{"compound": "Sr-Mg-Ag-Al compound SrMgAgAl2", "space_group": "Imm2", "method": "HISS", "density of states within about 0.2 eV of the Fermi energy [states/eV per atom]": 0.396}
{"compound": "zinc nickel antimonide ZnNiSb2", "space_group": "P-3m1", "method": "HSE06", "density of states within about 0.2 eV of the Fermi energy [states/eV per atom]": 0.333, "mean carrier speed at the Fermi energy [10⁵ m/s]": 6.793}
{"compound": "palladium telluride PdTe5", "space_group": "Cmmm", "system": "under 1.5 GPa pressure", "method": "r2SCAN+rVV10", "remark": "doubtful", "density of states within about 0.2 eV of the Fermi energy [states/eV per atom]": 0.344}
{"compound": "Yb-Pd-Cu compound YbPdCu4", "space_group": "F-43m", "method": "LDA (VWN)", "remark": "doubtful", "density of states within about 0.2 eV of the Fermi energy [states/eV per atom]": 1.013}
{"compound": "titanium vanadium tantalum sulfide TiVTaS6", "space_group": "P3m1", "system": "same cell size and shape as TiSnTaS6", "method": "LDA", "density of states within about 0.2 eV of the Fermi energy [states/eV per atom]": 0.505, "spin polarization P close to the Fermi level [%]": 41.15, "largest local magnetic moment (spin contribution) [Bohr magnetons]": 1.082}
{"compound": "NbV2SiC4", "space_group": "P3m1", "method": "LDA", "density of states within about 0.2 eV of the Fermi energy [states/eV per atom]": 0.640}
{"compound": "epsilon-triiron nitride", "method": "PBEsol+SOC", "density of states within about 0.2 eV of the Fermi energy [states/eV per atom]": 0.796, "largest local magnetic moment (spin contribution) [Bohr magnetons]": 2.070, "largest orbital moment magnitude on any atom [Bohr magnetons]": 0.044, "expt.": "ordered moment = 2 μB (powder, for Fe, SQUID magnetometry)"}
{"compound": "hexagonal molybdenum monophosphide", "method": "HSE12s", "density of states within about 0.2 eV of the Fermi energy [states/eV per atom]": 0.292, "mean carrier speed at the Fermi energy [10⁵ m/s]": 7.801}
{"compound": "B2 rhodium aluminide", "system": "uniaxial strain ε = +2% along [110]", "method": "r2SCAN+D3(BJ)", "density of states within about 0.2 eV of the Fermi energy [states/eV per atom]": 0.272, "mean carrier speed at the Fermi energy [10⁵ m/s]": 5.699, "total energy per atom referenced to zero strain [meV per atom]": 4.936, "axial stress under uniaxial loading (tensile positive) [GPa]": 6.080}
{"compound": "La2CuAl7", "space_group": "P4mm", "method": "LDA", "remark": "doubtful: the average over energy may be far from the value at the Fermi level itself, and can even change the other way", "density of states within about 0.2 eV of the Fermi energy [states/eV per atom]": 0.388}
{"compound": "vanadium molybdenum silicide V3MoSi2", "space_group": "Fmm2", "method": "HSE06", "density of states within about 0.2 eV of the Fermi energy [states/eV per atom]": 0.517}
{"compound": "Nb-Ni-Ga compound NbNi4Ga", "space_group": "C2/m", "system": "+2% biaxial strain parallel to (010)", "method": "LDA", "density of states within about 0.2 eV of the Fermi energy [states/eV per atom]": 0.762}
{"compound": "Li-Pd compound Li5Pd", "space_group": "P-62m", "method": "r2SCAN", "density of states within about 0.2 eV of the Fermi energy [states/eV per atom]": 0.317}
{"compound": "CaRhGeSi2", "space_group": "I4mm", "method": "HSE06", "density of states within about 0.2 eV of the Fermi energy [states/eV per atom]": 0.305, "C11 [GPa]": 86.30, "C12 [GPa]": 130.0, "C13 [GPa]": 89.84, "C33 [GPa]": 171.2, "C44 [GPa]": 39.25}
{"compound": "Hf-Pt-Zn compound Hf4PtZn", "space_group": "P4/mmm", "method": "SOGGA", "density of states within about 0.2 eV of the Fermi energy [states/eV per atom]": 0.654}
{"compound": "L21 TiCo2Ge", "system": "+2% biaxial strain parallel to (110)", "method": "mTASK", "remark": "doubtful", "density of states within about 0.2 eV of the Fermi energy [states/eV per atom]": 0.168, "mean carrier speed at the Fermi energy [10⁵ m/s]": 4.925, "spin polarization P close to the Fermi level [%]": 99.42, "largest local magnetic moment (spin contribution) [Bohr magnetons]": 1.366}
{"compound": "Ta-Cu-Al compound Ta2CuAl5", "space_group": "P4/mmm", "system": "same cell size and shape as Mo2CuAl5", "method": "rSCAN", "density of states within about 0.2 eV of the Fermi energy [states/eV per atom]": 0.513}
{"compound": "Ag-Au-In compound Ag2AuIn", "space_group": "R3m", "system": "same cell size and shape as Ag2ZnIn", "method": "HSE06", "density of states within about 0.2 eV of the Fermi energy [states/eV per atom]": 0.262}
{"compound": "SrPt2B2N", "space_group": "I4/mmm", "system": "under 5 GPa pressure", "method": "HSE06", "density of states within about 0.2 eV of the Fermi energy [states/eV per atom]": 0.198}
{"compound": "1T-chromium ditelluride", "method": "LDA (VWN)", "density of states within about 0.2 eV of the Fermi energy [states/eV per atom]": 0.577, "mean carrier speed at the Fermi energy [10⁵ m/s]": 4.649, "spin polarization P close to the Fermi level [%]": 50.04, "largest local magnetic moment (spin contribution) [Bohr magnetons]": 2.708}
{"compound": "Y2AlSi2", "space_group": "Immm", "system": "+1% biaxial strain in the (001) plane", "method": "r2SCAN", "density of states within about 0.2 eV of the Fermi energy [states/eV per atom]": 0.462, "total energy per atom referenced to zero strain [meV per atom]": 2.261, "mean biaxial stress (tension positive) [GPa]": 1.751}
{"compound": "Cu-Zn compound Cu3Zn", "space_group": "I4/mmm", "method": "vdW-DF3-opt2", "density of states within about 0.2 eV of the Fermi energy [states/eV per atom]": 0.287, "mean carrier speed at the Fermi energy [10⁵ m/s]": 11.46}
{"compound": "Ti-Ta-Ni-Al compound TiTaNi2Al4", "space_group": "Pmm2", "system": "uniaxial strain ε = -3% along [001]", "method": "optPBE-vdW", "density of states within about 0.2 eV of the Fermi energy [states/eV per atom]": 0.833, "total energy per atom referenced to zero strain [meV per atom]": 7.565, "axial stress under uniaxial loading (tensile positive) [GPa]": -4.889}
{"compound": "Mn-W compound Mn2W", "space_group": "C2/m", "method": "r2SCAN", "remark": "doubtful", "density of states within about 0.2 eV of the Fermi energy [states/eV per atom]": 0.704, "spin polarization P close to the Fermi level [%]": 52.79, "largest local magnetic moment (spin contribution) [Bohr magnetons]": 3.372}